Calculated properties

MACE-MPA-0 (machine-learned potential) predicts that ScNbO4 (space group P21) has a shear modulus (Hill average) of 79.08 GPa, a Young's modulus (Hill average) of 208.5 GPa, a Poisson's ratio (Hill average) of 0.319, a longitudinal speed of sound in a polycrystal of 7.761 km/s, a transverse speed of sound in a polycrystal of 4.005 km/s and an elastic Debye temperature of 594.4 K.

PBE gives body-centered tetragonal carbon a shear modulus (Hill average) of 409.2 GPa, a Young's modulus (Hill average) of 907.0 GPa, an elastic constant C11 of 897.2 GPa, an elastic constant C12 of 162.2 GPa and an elastic constant C13 of 52.89 GPa. Experimentally, C (Fd-3m) has a Young's modulus of 1140 GPa (single crystal, GHz ultrasonic interferometry). Experimentally, C (diamond, Fd-3m) has a shear modulus of 533 GPa (polycrystal, 298 K).

PBEsol predicts that palladinite (palladous oxide) has a shear modulus (Hill average) of 36.05 GPa, a Young's modulus (Hill average) of 101.5 GPa, an elastic constant C11 of 239.8 GPa, an elastic constant C12 of 109.0 GPa, an elastic constant C13 of 172.1 GPa and an elastic constant C33 of 348.1 GPa.

PET-OMat-S (machine-learned potential) gives Nb3Mo3NiAl (space group Pmm2) a shear modulus (Hill average) of 76.30 GPa, a Young's modulus (Hill average) of 201.2 GPa, a Poisson's ratio (Hill average) of 0.318, a longitudinal speed of sound in a polycrystal of 5.822 km/s, a transverse speed of sound in a polycrystal of 3.006 km/s and an elastic Debye temperature of 397.4 K.

SevenNet-0 (machine-learned potential) gives ScTaO4 (space group Cmmm) a shear modulus (Hill average) of 81.03 GPa, a Young's modulus (Hill average) of 211.1 GPa, a Poisson's ratio (Hill average) of 0.303, a longitudinal speed of sound in a polycrystal of 6.610 km/s, a transverse speed of sound in a polycrystal of 3.517 km/s and an elastic Debye temperature of 507.5 K.

MACE-MPA-0 (machine-learned potential) predicts that Al6PAs3Sb2 (space group P3m1) has a shear modulus (Hill average) of 32.60 GPa, a Young's modulus (Hill average) of 84.47 GPa, an elastic constant C11 of 110.3 GPa, an elastic constant C12 of 49.43 GPa, an elastic constant C13 of 50.33 GPa and an elastic constant C33 of 99.03 GPa.

PBE+D3(BJ) gives diantimony tritelluride (space group R-3m) a shear modulus (Hill average) of 25.83 GPa, a Young's modulus (Hill average) of 63.99 GPa, an elastic constant C11 of 81.36 GPa, an elastic constant C12 of 20.08 GPa, an elastic constant C13 of 28.59 GPa and an elastic constant C33 of 53.76 GPa. Experimentally, it has a shear modulus of 18 GPa (polycrystal, 300 K, resonant ultrasound) and a Young's modulus of 45 GPa (polycrystal, 300 K, resonant ultrasound).

PET-MAD-S 1.6 (machine-learned potential) predicts that cesium hexafluorostannate(IV) (space group Fm-3m) has a shear modulus (Hill average) of 18.48 GPa, a Young's modulus (Hill average) of 41.25 GPa, an elastic constant C11 of 43.62 GPa, an elastic constant C12 of 5.06 GPa, an elastic constant C44 of 17.96 GPa and a Poisson's ratio (Hill average) of 0.116.

EAM (force field) predicts that Mo6AgPt (space group Pm-3) has a shear modulus (Hill average) of 110.0 GPa, a Young's modulus (Hill average) of 285.7 GPa, an elastic constant C11 of 423.6 GPa, an elastic constant C12 of 143.6 GPa and an elastic constant C44 of 93.49 GPa.

SevenNet-0 (machine-learned potential) gives ReFe2Si (space group Fm-3m) a shear modulus (Hill average) of 35.27 GPa, a Young's modulus (Hill average) of 101.8 GPa, an elastic constant C11 of 323.2 GPa, an elastic constant C12 of 290.0 GPa, an elastic constant C44 of 58.11 GPa and a Poisson's ratio (Hill average) of 0.444.

MACE-MPA-0 (machine-learned potential) gives SnSiO4 (space group Pc) a shear modulus (Hill average) of 28.06 GPa, a Young's modulus (Hill average) of 67.61 GPa, a Poisson's ratio (Hill average) of 0.205, a longitudinal speed of sound in a polycrystal of 4.596 km/s, a transverse speed of sound in a polycrystal of 2.800 km/s and an elastic Debye temperature of 363.2 K.

SevenNet-l3i5 (machine-learned potential) gives HfWO5 (space group Cc) a shear modulus (Hill average) of 53.26 GPa, a Young's modulus (Hill average) of 135.1 GPa, a Poisson's ratio (Hill average) of 0.268, a longitudinal speed of sound in a polycrystal of 4.519 km/s, a transverse speed of sound in a polycrystal of 2.543 km/s and an elastic Debye temperature of 360.7 K.

MACE-MPA-0 (machine-learned potential) predicts that IrNi3GeSi3 (space group Pm) has a shear modulus (Hill average) of 73.07 GPa and a Young's modulus (Hill average) of 190.6 GPa.

SevenNet-l3i5 (machine-learned potential) predicts that InGaSb2 (space group P3m1) has a shear modulus (Hill average) of 14.46 GPa, a Young's modulus (Hill average) of 38.04 GPa, an elastic constant C11 of 56.55 GPa, an elastic constant C12 of 26.85 GPa, an elastic constant C13 of 20.81 GPa and an elastic constant C33 of 58.27 GPa.

PET-OMat-S (machine-learned potential) predicts that Ir4GeSi3 (space group Pm) has a shear modulus (Hill average) of 79.00 GPa and a Young's modulus (Hill average) of 209.2 GPa.

PBE gives Na2TaNbO6 (space group P4/mmm) a shear modulus (Hill average) of 107.8 GPa, a Young's modulus (Hill average) of 271.6 GPa and an energy relative to the P4mm structure of 3.64 meV/atom.

PET-OMat-S (machine-learned potential) gives HgMnAl4Se8 (space group F-43m) (remark: not the ground state) a shear modulus (Hill average) of 26.61 GPa, a Young's modulus (Hill average) of 70.05 GPa, an elastic constant C11 of 81.64 GPa, an elastic constant C12 of 54.45 GPa, an elastic constant C44 of 41.61 GPa and a Poisson's ratio (Hill average) of 0.316.

PBE gives BaSiO3 (space group Amm2) a shear modulus (Hill average) of 50.39 GPa, a Young's modulus (Hill average) of 125.3 GPa, a Poisson's ratio (Hill average) of 0.244, a longitudinal speed of sound in a polycrystal of 5.406 km/s and a transverse speed of sound in a polycrystal of 3.147 km/s.

PBE predicts that wurtzite AlAs (space group P63mc) has a shear modulus (Hill average) of 39.28 GPa, a Young's modulus (Hill average) of 98.51 GPa, an elastic constant C11 of 124.4 GPa, an elastic constant C12 of 44.19 GPa and an elastic constant C13 of 30.41 GPa. As measured, AlAs (F-43m) has a shear modulus of 42.4 GPa and a Young's modulus of 116 GPa.

PBE gives InGaP2 (space group P3m1) a shear modulus (Hill average) of 37.80 GPa, a Young's modulus (Hill average) of 94.63 GPa, an elastic constant C11 of 114.3 GPa, an elastic constant C12 of 38.96 GPa and an elastic constant C13 of 29.91 GPa.

LDA gives scandium(III) nitride (space group Fm-3m) (on the lattice of InN) a shear modulus (Hill average) of 118.8 GPa, a Young's modulus (Hill average) of 273.0 GPa, an elastic constant C11 of 232.3 GPa, an elastic constant C12 of 78.62 GPa, an elastic constant C44 of 159.0 GPa and a Poisson's ratio (Hill average) of 0.150.

PET-OMat-S (machine-learned potential) predicts that baddeleyite-type hafnium(IV) oxide has a shear modulus (Hill average) of 97.80 GPa, a Young's modulus (Hill average) of 253.7 GPa, a Poisson's ratio (Hill average) of 0.297, a longitudinal speed of sound in a polycrystal of 5.823 km/s, a transverse speed of sound in a polycrystal of 3.130 km/s and an elastic Debye temperature of 458.7 K. In the lab, it shows a shear modulus of 109.2 GPa (powder, sonic resonance at room temperature), a Young's modulus of 283.6 GPa (powder, sonic resonance at room temperature) and a Debye temperature of 484 K (polycrystal, from elastic constants, from sonic-resonance elastic moduli). In the lab, HfO2 (phase not stated) shows a Poisson's ratio of 0.2.

Stillinger-Weber (force field) predicts that Cd4Zn4S3Te5 (space group P3m1) has a shear modulus (Hill average) of 24.49 GPa, a Young's modulus (Hill average) of 64.66 GPa, an elastic constant C11 of 91.82 GPa, an elastic constant C12 of 44.47 GPa, an elastic constant C13 of 41.13 GPa and an elastic constant C33 of 102.2 GPa.

PET-MAD-S 1.6 (machine-learned potential) predicts that SnSi5C6 (space group P3m1) has a shear modulus (Hill average) of 150.7 GPa, a Young's modulus (Hill average) of 359.8 GPa, an elastic constant C11 of 414.1 GPa, an elastic constant C12 of 105.0 GPa, an elastic constant C13 of 61.06 GPa and an elastic constant C33 of 479.1 GPa.

SevenNet-l3i5 (machine-learned potential) predicts that Al3PAsSb (space group Cm) has a shear modulus (Hill average) of 28.96 GPa and a Young's modulus (Hill average) of 75.12 GPa.

MACE-MPA-0 (machine-learned potential) predicts that SrBaHfSnO6 (space group P4/mmm) has a shear modulus (Hill average) of 90.29 GPa, a Young's modulus (Hill average) of 224.6 GPa, an elastic constant C11 of 283.5 GPa, an elastic constant C12 of 78.09 GPa, an elastic constant C13 of 77.27 GPa and an elastic constant C33 of 282.0 GPa.

PET-OMAD-S+D3(BJ) (machine-learned potential) predicts that ScBi2SbSe6 (space group R3m) has a shear modulus (Hill average) of 24.09 GPa, a Young's modulus (Hill average) of 61.51 GPa, an elastic constant C11 of 80.28 GPa, an elastic constant C12 of 26.97 GPa, an elastic constant C13 of 32.51 GPa and an elastic constant C33 of 69.26 GPa.

PET-OMat-S (machine-learned potential) gives Cu4CoPtNi2 (space group P4mm) a shear modulus (Hill average) of 41.37 GPa, a Young's modulus (Hill average) of 115.0 GPa, an elastic constant C11 of 179.6 GPa, an elastic constant C12 of 174.4 GPa, an elastic constant C13 of 170.5 GPa and an elastic constant C33 of 183.0 GPa.

MACE-MPA-0 (machine-learned potential) predicts that In2Al4N3As3 (space group Cm) has a shear modulus (Hill average) of 35.41 GPa, a Young's modulus (Hill average) of 94.40 GPa, a Poisson's ratio (Hill average) of 0.333, a longitudinal speed of sound in a polycrystal of 5.486 km/s, a transverse speed of sound in a polycrystal of 2.745 km/s and an elastic Debye temperature of 351.1 K.

PET-OMAD-S (machine-learned potential) gives Y2CaSe4 (space group Fd-3m) a shear modulus (Hill average) of 12.43 GPa, a Young's modulus (Hill average) of 34.39 GPa, an elastic constant C11 of 55.29 GPa, an elastic constant C12 of 45.70 GPa, an elastic constant C44 of 23.04 GPa and a Poisson's ratio (Hill average) of 0.383.

MACE-MPA-0 (machine-learned potential) gives cubic fluorite tin(IV) oxide a shear modulus (Hill average) of 72.03 GPa, a Young's modulus (Hill average) of 195.1 GPa and an energy relative to the rutile structure of 216.8 meV/atom. In experiments on SnO2 (P42/mnm), the shear modulus is 98 GPa (polycrystal, ultrasonic) and the Young's modulus is 263 GPa (298 K).

CHGNet 0.3.0 (machine-learned potential) gives PbHf2SiO8 (space group P2) a shear modulus (Hill average) of 75.91 GPa, a Young's modulus (Hill average) of 202.6 GPa, a Poisson's ratio (Hill average) of 0.334, a longitudinal speed of sound in a polycrystal of 5.959 km/s, a transverse speed of sound in a polycrystal of 2.972 km/s and an elastic Debye temperature of 438.6 K.